{"compound": "InRbSe2", "space_group": "I-42d", "method": "r²SCAN+rVV10", "density [g/cm³]": 4.51, "cohesive energy [eV/atom]": 3.29}
{"compound": "CsCu3Se2", "space_group": "C2", "method": "HSE06", "formation energy [eV/atom]": -0.55}
{"compound": "ZnGeN2", "space_group": "P-4m2", "method": "r2SCAN", "density [g/cm³]": 6.09, "energy above competing phases [meV/atom]": 49, "cohesive energy [eV/atom]": 3.99}
{"compound": "Pb2BrCl3", "space_group": "Pmn2_1", "method": "r²SCAN+rVV10", "formation energy [eV/atom]": -1.34}
{"compound": "Al4TiC4", "space_group": "P-3m1", "method": "PBE", "formation energy [eV/atom]": -0.19}
{"compound": "Lu2CSb", "space_group": "P63/mmc", "method": "r2SCAN", "theoretical band gap [eV]": 0.00}
{"compound": "CsGeH3", "space_group": "P2_1/m", "method": "HSE06", "theoretical least direct gap [eV]": 3.37}
{"compound": "MnNiRhGe", "space_group": "F-43m", "method": "r2SCAN", "largest atomic moment [μB]": 3.80, "magnetisation [T]": 1.09, "size of the spin polarisation at Fermi level [%]": 53, "lead of parallel spins over the best other order [meV per magnetic atom]": 38}
{"compound": "VMnCa2O6", "space_group": "P2_1/c", "method": "r2SCAN", "density [g/cm³]": 4.50, "energy above competing phases [meV/atom]": 47, "cohesive energy [eV/atom]": 5.74, "states at Fermi level [per eV per atom]": 0.26}
{"compound": "Na2RbBO3", "space_group": "Pmmn", "method": "r²SCAN+rVV10", "volume [Å³/atom]": 14.7, "experiment": "volume 13.81 Å³/atom (diffraction)"}
{"compound": "Ba4Cu3TeO12", "space_group": "C2/m", "method": "r2SCAN", "net magnetic moment [μB/atom]": 0.00}
{"compound": "MnTaP", "space_group": "Pnma", "method": "r2SCAN", "net magnetic moment [μB/atom]": 0.00}
{"compound": "Fe2BaS3", "space_group": "Amm2", "method": "HSE06", "theoretical band gap [eV]": 2.02, "experiment": "Fe2BaS3 (Cmcm): band gap 0.16 eV (Arrhenius fit of resistivity)"}
{"compound": "CoAgS2", "space_group": "R3m", "method": "r²SCAN+rVV10", "net magnetic moment [μB/atom]": 0.00}
{"compound": "ReCr3O8", "space_group": "P2/m", "method": "r2SCAN", "theoretical band gap [eV]": 0.00}
{"compound": "Ag7Rb2", "space_group": "P-3m1", "method": "r2SCAN", "formation energy [eV/atom]": 0.13}